Simulation summary

Calculations on 4H-zinc sulphide with DD-r2SCANH yield a calculated band gap of 3.8 eV. When ZnS (P63mc) is measured, the band gap is 3.85 eV (4H). Calculations on aluminum thiophosphate in I222 with MGGAC yield a calculated band gap of 3.3 eV. With rVV10, we obtain for HfTeSe in C2/m (+0.75% (100) biaxial strain) a calculated band gap of 0.0 eV. Calculations on Sc2InGaN4 in P3m1 (uniaxial strain ε = +0.8% along [0001]) with GW (G₀W₀@r2SCAN) yield a calculated band gap of 2.5 eV. Calculations on Ca2AuGa3 in Cm with HSEsol+SOC yield a calculated band gap of 0.0 eV. With DFT-LDA, we obtain for Ca2BaTe3 in P-3m1 a calculated band gap of 1.1 eV. Calculations on ZrVRu2 in P4/mmm with HSE12s yield a calculated band gap of 0.0 eV. Calculations on TaV2SiC4 in P3m1 (-2% biaxial strain in the (10-10) plane) with TM yield a calculated band gap of 0.0 eV. With MS-PBEl, we obtain for Mn2CoGa in F-43m a calculated band gap of 0.0 eV. Experiment gives Mn2CoGa (F-43m) a band gap of 0 eV (metallic, no gap). With HSE06+D3(BJ), we obtain for NbSeS4 in C2/c a calculated band gap of 0.0 eV. Calculations on double perovskite Ba2ScTaO6 with DD-r2SCANH yield a calculated band gap of 5.5 eV. Experiment gives Ba2ScTaO6 (Fm-3m) a band gap of 4.66 eV (powder, diffuse reflectance). Calculations on chalcopyrite ZnGeP2 in I-42d (+3.6% biaxial strain in the (001) plane) with evGW@r2SCAN yield a calculated band gap of 1.6 eV. Measurements on unstrained ZnGeP2 (I-42d) find a band gap of 2.2 eV. Calculations on Sc2NbZn in P4/mmm (-3.6% (100) biaxial strain, out-of-plane dimension fixed) with DFT (r2SCAN) yield a calculated band gap of 0.0 eV. With B1WC, we obtain for In2AlN3 in P3m1 a calculated band gap of 1.4 eV. Calculations on CsNaSe in P42/mmc with DFT (PBEsol) yield a calculated band gap of 0.9 eV. Calculations on KTO in Pm-3m (initial structure: P4mm) with hybrid DFT (HSE06) yield a calculated band gap of 3.5 eV. In the lab, it shows a band gap of 3.5 eV (powder, diffuse reflectance).